Simulation summary

CdMoTeO6 [P-421m] / r2SCAN+D4 / magnetic moment: 0.0 μB per atom
baddeleyite TiO₂ / r2SCAN+rVV10 / density: 4.61 g/cm³ / energy above competing phases: 26 meV/atom / cohesive energy: 6.89 eV/atom; vs experiment: density = 4.72 g/cm³ (akaogiite); TiO2 (rutile, P42/mnm): cohesive energy = 6.6 eV per atom
hexagonal Y₂Mo₃Al [P6₃/mmc, #194] / PBE / formation energy: -0.1 eV per atom
trigonal CrHfTaO₆ [P312, #149] / PBE / volume: 12 Å³ per atom
tetragonal RbFeO₂ [I4̄2d, #122] / r2SCAN / volume: 17 Å³ per atom; vs experiment: RbFeO2 (Pbca): volume = 16.86 Å³/atom (298 K, diffraction)
monoclinic LiCr₂F₆ [C2, #5] / r2SCAN / formation energy: -3.0 eV per atom
hexagonal ZnAl₂HfN₄ [P6₃mc, #186] / r2SCAN / volume: 11 Å³ per atom
tetragonal NiBr₂ [I4₁/amd, #141] / r2SCAN+rVV10 / magnetic moment: 0.0 μB per atom
L12 Ni₃Pd / r2SCAN / formation energy: 0.0 eV per atom
cubic Cu₂TiGa [Fm3̄m, #225] / PBEsol, at 300 K with vibrations / volume at 300 K with vibrations by PBEsol: 13.25 Å³ per atom
K2CoPdF6 [P4/mbm] / r2SCAN+U / largest atomic moment: 2.60 μB / magnetisation: 0.00 T / lead of parallel spins over the best other order: -148 meV per magnetic atom
monoclinic YZrO₂N [C2/c, #15] / r2SCAN / volume: 14 Å³ per atom